Task: estimate the vdW-DF-cx result for tetragonal ordered BeSe$_{0.5}$Te$_{0.5}$ (space group I$\bar{4}$2d, no. 122) (+2.25% biaxial strain in the (100) plane).
Answer: V/N 20.3 Å3/atom

Task: estimate the r2SCAN+SOC result for monoclinic lanthanum yttrium thallium sulfide (LaYTl$_{2}$S$_{4}$) (space group P2/m, no. 10).
Answer: V/N 27.8 Å3/atom

Task: estimate the r²SCAN result for tetragonal intermetallic Mg$_{3}$Cu$_{4}$Al (space group P4/mmm, no. 123).
Answer: V/N 14.5 Å3/atom

Task: estimate the GGA-PBEsol result for ScSn2TaO6 (space group Amm2).
Answer: V/N 13.6 Å3/atom

Task: estimate the LDA result for CaSnS2 (space group P4/mmm) (+3% biaxial strain in the (001) plane).
Answer: V/N 23.8 Å3/atom

Q: What does HISS give for tetragonal intermetallic RuIn$_{3}$ (space group P4$_{2}$/mnm, no. 136)?
A: The V/N is 22.0 Å3/atom.

Q: What does PET-MAD-S 1.6 (machine-learned potential) give for orthorhombic intermetallic Ag$_{4}$Al (space group Immm, no. 71)?
A: The V/N is 16.9 Å3/atom.

Q: What does rSCAN give for CaMg5As4 (space group P-3m1)?
A: The V/N is 22.1 Å3/atom.

Task: estimate the optB86b-vdW result for monoclinic intermetallic BaNi$_{2}$Ga$_{2}$ (space group C2/m, no. 12).
Answer: V/N 20.1 Å3/atom

Q: What does SevenNet-l3i5 (machine-learned potential) give for Cd5S3Se2 (space group I-4m2)?
A: The V/N is 27.6 Å3/atom.

Task: estimate the r²SCAN result for A15 Cr3Pt (space group Pm-3n).
Answer: V/N 12.4 Å3/atom
As measured, Cr3Pt (Pm-3n) has a volume of 13.03 Å³/atom (diffraction).

Task: estimate the HSE06 result for HfTiSi (space group P-62m).
Answer: V/N 17.1 Å3/atom

Q: What does PET-OMAD-S (machine-learned potential) give for trigonal Al$_{2}$B$_{6}$N$_{5}$P$_{3}$ (space group P3m1, no. 156)?
A: The V/N is 9.2 Å3/atom.

Q: What does r²SCAN give for monoclinic iridium rhodium silicide (Ir$_{5}$RhSi$_{4}$) (space group C2/m, no. 12) (+1.2% biaxial strain in the (001) plane)?
A: The V/N is 14.3 Å3/atom.

Q: What does LDA give for K2AuP (space group Cmcm)?
A: The V/N is 25.7 Å3/atom.
When K2AuP (Cmcm) is measured, the volume is 27.90 Å³/atom (diffraction).

Q: What does PBEsol+SOC give for cubic InAgCsFrCl$_{6}$ (space group F$\bar{4}$3m, no. 216)?
A: The V/N is 28.2 Å3/atom.